Simulation summary

gallium arsenide / r²SCAN / atomic volume 23 Å^3/atom [measured: volume 22.59 Å³/atom (diffraction)]
zinc-blende ZnSe (F-43m) / PBE / atomic volume 23 Å^3/atom [measured: volume 22.76 Å³/atom (diffraction)]
TaVN₂ (tantalum vanadium nitride) (P-6m2) / r²SCAN / atomic volume 10 Å^3/atom
YRh₃C (yttrium rhodium carbide) (Pm-3m) / PET-OMAD-S (machine-learned potential) / atomic volume 14 Å^3/atom
lead titanate (P4mm), at a pressure of 8 GPa / r²SCAN / atomic volume 12 Å^3/atom [measured: PbTiO3 (P4mm) at ambient pressure: volume 12.66 Å³/atom (90 K, diffraction)]
L12 scandium trialuminide / WC / atomic volume 17 Å^3/atom
sodium bismuth sulfide (R-3m) / PET-OMAD-S (machine-learned potential) / atomic volume 23 Å^3/atom
hexagonal PtSn, under biaxial strain of -2.4% in the (0001) plane / PBE / atomic volume 21 Å^3/atom [measured: unstrained PtSn (P63/mmc): volume 19.78 Å³/atom (diffraction)]
B2 PdCu (Pm-3m) / PBE / atomic volume 14 Å^3/atom [measured: volume 13.34 Å³/atom (diffraction)]
rock-salt TiN (Fm-3m) / LDA / atomic volume 9 Å^3/atom [measured: volume 9.51 Å³/atom (diffraction)]
delta-titanium hydride (Fm-3m) / MACE-MPA-0 (machine-learned potential) / atomic volume 7 Å^3/atom [measured: volume 7.25 Å³/atom (diffraction)]
SnGeSSe (R3m), +3% biaxial strain in the (0001) plane / rSCAN / atomic volume 25 Å^3/atom
Sr₂Bi intermetallic (I4/mmm) / SevenNet-0 (machine-learned potential) / atomic volume 40 Å^3/atom [measured: volume 36.98 Å³/atom (diffraction)]
alpha-tin (Fd-3m), at a pressure of 6 GPa / PBEsol / atomic volume 31 Å^3/atom [measured: Sn (Fd-3m) at ambient pressure: volume 34.19 Å³/atom (diffraction)]
AlBN₂ (P-4m2), under biaxial strain of +2% in the (110) plane / PET-OMAD-S (machine-learned potential) / atomic volume 8 Å^3/atom
GaAlP₂ (gallium aluminum phosphide) (P-4m2) / LDA / atomic volume 20 Å^3/atom